{"compound": "AlB2N3", "space_group": "I-4m2", "method": "DFT-LDA", "remark": "doubtful", "directional harmonic mean hole mass ⟨1/mh*⟩⁻¹ [m_e]": 0.818}
{"compound": "MgGa2GeN4", "space_group": "#82", "method": "GGA-PBEsol", "remark": "doubtful", "directional harmonic mean hole mass ⟨1/mh*⟩⁻¹ [m_e]": 0.483}
{"compound": "ZnTe", "method": "r²SCAN", "directional harmonic mean hole mass ⟨1/mh*⟩⁻¹ [m_e]": 0.228, "experiment": "hole mass 0.68 m_e (zincblende, 300 K)"}
{"compound": "BN", "space_group": "#42", "system": "at 1 GPa", "method": "rev-vdW-DF2", "directional harmonic mean hole mass ⟨1/mh*⟩⁻¹ [m_e]": 0.918}
{"compound": "zinc-blende BP", "space_group": "#216", "system": "(001) plane strained biaxially by -1.2%", "method": "PBEsol+D3(BJ)", "directional harmonic mean hole mass ⟨1/mh*⟩⁻¹ [m_e]": 0.275, "energy relative to the unstrained structure [meV atom⁻¹]": 4.250, "mean in-plane stress (negative in compression) [GPa]": -4.995}
{"compound": "cubic BAs", "space_group": "#216", "system": "+2.4% equibiaxial strain in (111), other strain components zero", "method": "r²SCAN", "directional harmonic mean hole mass ⟨1/mh*⟩⁻¹ [m_e]": 0.217, "energy relative to the unstrained structure [meV atom⁻¹]": 17.82, "mean in-plane stress (negative in compression) [GPa]": 8.287}
{"compound": "cuprite (Cu2O)", "system": "(001) plane strained biaxially by -1%", "method": "GGA-PBEsol", "directional harmonic mean hole mass ⟨1/mh*⟩⁻¹ [m_e]": 0.357, "energy relative to the unstrained structure [meV atom⁻¹]": 0.389, "mean in-plane stress (negative in compression) [GPa]": -0.418, "experiment": "unstrained Cu2O (cuprite, Pn-3m): hole mass 0.7 m_e (single crystal, 1.2 K, magneto-absorption up to 32 T with exciton level fit)"}
{"compound": "stishovite (SiO2)", "method": "GGA-PBEsol", "directional harmonic mean hole mass ⟨1/mh*⟩⁻¹ [m_e]": 1.223, "Hill shear modulus [GPa]": 211.3, "Hill-averaged Young's modulus [GPa]": 511.4, "elastic stiffness constant C11 [GPa]": 424.8, "elastic stiffness constant C12 [GPa]": 199.9, "elastic stiffness constant C13 [GPa]": 184.3, "experiment": "shear modulus 220 GPa (stishovite, 298 K, Voigt-Reuss-Hill average), Young's modulus 536.2 GPa (stishovite), C11 453 GPa (stishovite (rutile structure), 298 K), C12 211 GPa (stishovite (rutile structure), 298 K), C13 203 GPa (stishovite (rutile structure), 298 K)"}
{"compound": "B3N2P", "space_group": "#44", "method": "r²SCAN", "remark": "doubtful", "directional harmonic mean hole mass ⟨1/mh*⟩⁻¹ [m_e]": 0.374}
{"compound": "Li3Sb", "space_group": "#225", "method": "PBEsol+D3(BJ)", "directional harmonic mean hole mass ⟨1/mh*⟩⁻¹ [m_e]": 0.261}
{"compound": "calcite (CaCO3)", "system": "at 20 GPa", "method": "GLLB-SC", "directional harmonic mean hole mass ⟨1/mh*⟩⁻¹ [m_e]": 3.484}
{"compound": "Rb4I3F", "space_group": "#221", "method": "WC", "remark": "doubtful", "directional harmonic mean hole mass ⟨1/mh*⟩⁻¹ [m_e]": 7.686}
{"compound": "CaZn2O3", "space_group": "I4/mmm", "method": "GGA-PBEsol", "directional harmonic mean hole mass ⟨1/mh*⟩⁻¹ [m_e]": 0.953}
{"compound": "CaO", "system": "(001) plane strained biaxially by +2.4%", "method": "GGA-PBE", "directional harmonic mean hole mass ⟨1/mh*⟩⁻¹ [m_e]": 0.879, "energy relative to the unstrained structure [meV atom⁻¹]": 10.09, "mean in-plane stress (negative in compression) [GPa]": 4.602}
{"compound": "LiBaAs", "space_group": "P-6m2", "system": "at 1 GPa", "method": "GGA-PBEsol", "directional harmonic mean hole mass ⟨1/mh*⟩⁻¹ [m_e]": 0.127}
{"compound": "ZnO", "system": "(0001) plane strained biaxially by +1%", "method": "GGA-PBE", "directional harmonic mean hole mass ⟨1/mh*⟩⁻¹ [m_e]": 0.391, "energy relative to the unstrained structure [meV atom⁻¹]": 1.567, "mean in-plane stress (negative in compression) [GPa]": 2.128, "experiment": "unstrained ZnO (P63mc): hole mass 0.59 m_e (overall value)"}